compound; symmetry; case; observed; functional; volume per atom [Å³/atom]
HfZrTi2N4; Pmm2; -; -; PET-MAD-S 1.6 (machine-learned potential); 10.7
InTaSe4; P2/c; -; -; r2SCAN; 25.0
Mg3SnTe4; I-42m; -; -; HSE06; 36.6
ZnYSn2; I4/mmm; -; -; PBEsol; 22.5
SrAu4ZnIn; I-4m2; -; -; HISS; 20.3
brownmillerite Sr2In2O5; -; -; volume 15.46 Å³/atom (diffraction); r2SCAN; 15.6
LiAgF2; R-3m; -; -; LDA; 11.1
silver indium ditelluride (AgInTe2); I-42m; (110) in-plane biaxial strain of -0.5%; unstrained AgInTe2 (I-42d): volume 33.02 Å³/atom (diffraction); PBEsol; 32.6
MgCdZn2S4; I-42m; -; -; CAM-B3LYP; 22.0
MgBeHg2S4; I-42m; -; -; PBEsol; 21.3
MgInAlSe2S2; C2; -; -; r2SCAN+D4; 25.3
Ni2Si3; P63/mmc; -; -; PET-OMAD-S (machine-learned potential); 12.7
ScTiCu4ZnAl; P4/mmm; -; -; r2SCAN; 13.8
MgZr3C; Pm-3m; -; -; r2SCAN; 19.4
BaSr5SSe3Te2; Cm; uniaxial strain ε = -0.8% along [100]; -; SOGGA; 31.7
In4Al3N7; R3m; -; -; PET-MAD-S 1.6 (machine-learned potential); 13.3
MgHfPd2; Fm-3m; -; -; HSE06; 17.1
YPt5Te; P4/mmm; -; -; PBEsol; 18.0
HfTeSe; C2/m; P = 4 GPa; -; LDA; 23.8
dimercury difluoride (HgF); I4/mmm; -; volume 18.25 Å³/atom (diffraction); vdW-DF2; 20.3
SrHfV2O8; C2/m; -; -; CHGNet 0.3.0+D3(BJ) (machine-learned potential); 15.4
SrLa2Ag; P4mm; -; -; PBEsol; 32.7
Cd2MgZn3Te6; P1; -; -; r2SCAN; 31.5
Cu2ZnSiS4; Pc; +0.75% biaxial strain in the (001) plane; unstrained Cu2ZnSiS4 (Pmn21): volume 18.26 Å³/atom (296 K, diffraction); r2SCAN+D4; 17.9
LaAuSi; Pmma; -; -; r2SCAN; 23.5
Ba3GeS5; P-43m; -; Ba3GeS5 (Pnma): volume 27.49 Å³/atom (296 K, diffraction); MACE-MPA-0 (machine-learned potential); 32.6
Hf2AlC MAX phase; P63/mmc; -; -; r2SCAN; 16.5
SrCaS6; P-4; -; -; PBEsol; 20.3
WZnAl2; I4/mmm; -; -; HSE06; 14.7
HfZrS4; P2/m; uniaxial strain ε = -3% along [010]; -; rVV10; 22.7
YIn3Cu4O8; R-3m; -; -; r2SCAN; 14.2
NiPt5Fe2; I4/mmm; -; -; BEEF-vdW; 14.6